We ran HSE06 on Sc5Sn3 in P6_3/mcm, #193 and found that its length of lattice vector a is 8.405 Å and its unit-cell parameter c is 6.094 Å. Measurements on Sc5Sn3 (P63/mcm) find a = 8.35, c = 6.055 Å (diffraction). We ran HSE06+D3 on fcc Ag and found that its Debye characteristic temperature is 246 K. Measurements on it find a Debye temperature of 215 K (fcc).